C15 TaV2 by SCAN -> cell length a 7.064 Å; vs expt.: a = 7.16 Å (diffraction)
pyrochlore Yb2Ti2O7 by r2SCAN0 -> magnetic moment 0.18 Bohr magnetons per atom
orthorhombic TlHgCl3 (Pnma) by rVV10 -> cell length a 8.974 Å, unit cell dimension b 4.268 Å, cell parameter along the c axis 14.352 Å; vs expt.: a = 9.16, b = 4.355, c = 14.04 Å (powder X-ray diffraction, on the paper's own axes)
CsCl-type TmAu (Pm-3m) by vdW-DF3-opt2 -> cell length a 3.516 Å; vs expt.: a = 3.516 Å (diffraction)
alpha-CoI2 (P-3m1) by MS2 -> calculated direct gap Eg^dir 1.10 eV
hexagonal Ta4AlC3 (P63/mmc) by RPBE -> elastic stiffness c33 363 GPa, elastic stiffness c44 166 GPa, elastic stiffness c66 141 GPa
rock-salt TmTe (Fm-3m), 4f electrons in the valence by r2SCANh -> magnetic moment 0.01 Bohr magnetons per atom
AlB2-type TiB2 by PBE+D3 -> effective isotropic shear modulus μ 276 GPa, isotropic modulus of elasticity E 617 GPa, isotropic transverse contraction ratio 0.117, elastic stiffness c11 688 GPa, elastic stiffness c12 68.8 GPa, elastic stiffness c13 113 GPa; vs expt.: shear modulus = 241 GPa (ceramic, ultrasonic velocity), Young's modulus = 510 GPa (fibre, tensile), Poisson's ratio = 0.11 (polycrystal), C11 = 690 GPa (single crystal), C12 = 49 GPa (by resonant ultrasound spectroscopy, on a single crystal), C13 = 93 GPa (single crystal, dynamic resonance)
Cu2Sb-type Mn2Sb by BEEF-vdW, with its ensemble's spread -> enthalpy of formation -0.01 eV/atom; vs expt.: formation enthalpy = -27.6 kJ/mol (powder, 298 K, high-temperature direct synthesis calorimetry)
cubic Pb (Fm-3m) by r²SCAN -> cell length a 4.997 Å; vs expt.: a = 4.95 Å (polycrystal, 298 K, X-ray powder diffraction)
AuBe5-type ZrNi5 (F-43m) by optB88-vdW -> spin magnetic moment μS on the zirconium atom 0.00 Bohr magnetons, spin magnetic moment μS on the nickel atom 0.00 Bohr magnetons
monoclinic K3Ta2AsS11 (Cc) by vdW-DF3-opt2 -> enthalpy of formation -0.90 eV/atom
rhombohedral InF3 (R-3c) by PBE0 -> calculated direct gap Eg^dir 7.08 eV; vs expt.: band gap = 8.2 eV
cubic Fe2VSn (Fm-3m) by HSE06+D3 -> enthalpy of formation -0.01 eV/atom
thio-LISICON Li4GeS4 by LAK -> volume 19.0 Å3/atom; vs expt.: volume = 18.59 Å³/atom (diffraction)
V4O7 (P-1) by GGA-PBEsol -> volume 9.8 Å3/atom; vs expt.: volume = 10.04 Å³/atom (diffraction)